Crystal  Symmetry  System  Functional  Remark  V/N [A^3/atom]  measured
MgAl2Se4  Ima2  C2 order  HSE06 hybrid DFT  -  25  -
ZrGeSeTe3  Cmc2_1, orthorhombic  -  rev-vdW-DF2  -  29  -
ε1-Cu3Ge  Pmmn  -  PET-MAD-S 1.6 (machine-learned potential)  -  12  -
TiWNi2Si2 (titanium tungsten nickel silicide)  P2_1/m, monoclinic  -  r2SCAN meta-GGA  -  13  -
BaHfPd2Sb2 (barium hafnium palladium antimonide)  P-3m1, trigonal  -  DFT (PBEsol)  -  24  -
intermetallic Nb6MnMg  Pm-3, cubic  uniaxial strain ε = -2.4% along [111]  OFR2  -  17  -
PbSnZn2Te4 (lead tin zinc telluride)  R3m, rhombohedral  -  DFT (PBEsol)  -  27  -
HCl3  P2_1/m, monoclinic  -  DFT-LDA  -  19  -
GeTe  P6_3/mmc, hexagonal  -  DFT (PBEsol)  -  26  GeTe (Fm-3m): volume = 26.81 Å³/atom (diffraction)
SiC  P3m1, trigonal  biaxial ε∥ = +1%, (11-20) plane  GFN1-xTB (tight binding)  -  11  unstrained SiC (R3m): volume = 10.36 Å³/atom (diffraction)
GeSi6C3  R3m, rhombohedral  P = 3 GPa  r2SCAN+rVV10  doubtful: the cell's symmetry or starting geometry may have kept it from a lower structure  14  -
AuBi  Pmma  -  SCAN+rVV10  -  24  -